Simulation summary

Q: What does rSCAN give for MnGaGe in P4/nmm (+1.2% biaxial strain in the (001) plane) (remark: doubtful)?
A: The atomic volume is 15.4 Å³ per atom.

Q: What does r2SCAN give for Ti2Nb6C4AsP3 in #8?
A: The atomic volume is 13.5 Å³ per atom.

Task: estimate the PBEsol result for Ca3Sc3Sn2TaO14 in P321.
Answer: atomic volume 13.8 Å³ per atom

Task: estimate the PBEsol result for IrAl8 in #139 (under 20 GPa pressure).
Answer: atomic volume 13.4 Å³ per atom

Task: estimate the PET-OMat-S+D3(BJ) (machine-learned potential) result for SeO4 in #15 (remark: not the ground state).
Answer: atomic volume 16.0 Å³ per atom

Task: estimate the r2SCAN result for BaCaMg4Bi4 in #65.
Answer: atomic volume 31.2 Å³ per atom

Task: estimate the rVV10 result for C16H16N2Te4 in P-1.
Answer: atomic volume 12.2 Å³ per atom

Task: estimate the r2SCAN result for Cs2PbTe2 in Ibam.
Answer: atomic volume 51.6 Å³ per atom

Q: What does r2SCAN give for HfTiSi4 in #22 (biaxial ε_∥ = +1.2%, (001) plane)?
A: The atomic volume is 15.3 Å³ per atom.

Q: What does PBEsol give for Sr2Au4AgSn3 in #115 (biaxial ε_∥ = +2%, (001) plane)?
A: The atomic volume is 24.3 Å³ per atom.

Task: estimate the PBEsol result for manganese tetraboride in #71 (two-up, one-down spin sequence).
Answer: atomic volume 7.2 Å³ per atom
As measured, MnB4 (C2/m) has a volume of 7.33 Å³/atom (diffraction).

Q: What does PET-OMAD-S (machine-learned potential) give for Pt2Al in #51 (biaxial ε_∥ = -1.5%, (001) plane)?
A: The atomic volume is 14.2 Å³ per atom.

Task: estimate the PET-MAD-S 1.6 (machine-learned potential) result for tricesium hexafluoroaluminate in #225.
Answer: atomic volume 19.8 Å³ per atom
Experimentally, it has a volume of 20.26 Å³/atom (diffraction).

Task: estimate the r2SCAN+rVV10 result for Ti2CdBr4 in C2/m.
Answer: atomic volume 27.7 Å³ per atom

Q: What does PBEsol give for tin ditelluride in #58?
A: The atomic volume is 33.3 Å³ per atom.

Task: estimate the r2SCAN result for Hf2Ni6B in #225.
Answer: atomic volume 12.0 Å³ per atom

Task: estimate the MACE-MPA-0 (machine-learned potential) result for Sc2Ti2Ni7Pd5 in #121.
Answer: atomic volume 13.8 Å³ per atom

Task: estimate the SevenNet-l3i5 (machine-learned potential) result for Rb2LiAlH6 in Fm-3m.
Answer: atomic volume 13.3 Å³ per atom

Q: What does r2SCAN+rVV10 give for C10H7F2N3O in #2?
A: The atomic volume is 9.7 Å³ per atom.
Experimentally, it has a volume of 10.66 Å³/atom (294 K, diffraction).

Q: What does PBEsol give for TaMoRh2 in #123 (under 7.5 GPa pressure)?
A: The atomic volume is 14.4 Å³ per atom.

Q: What does PBEsol give for Nb2CrRh in #123?
A: The atomic volume is 14.9 Å³ per atom.

Q: What does PBEsol give for InAl3NSb3 in #25?
A: The atomic volume is 23.7 Å³ per atom.

Q: What does r2SCAN give for Hg2Cd3Te5 in #160 (biaxial ε_∥ = -1%, (11-20) plane)?
A: The atomic volume is 35.0 Å³ per atom.

Task: estimate the HSE06 result for Cu3Mo13 in Amm2.
Answer: atomic volume 14.9 Å³ per atom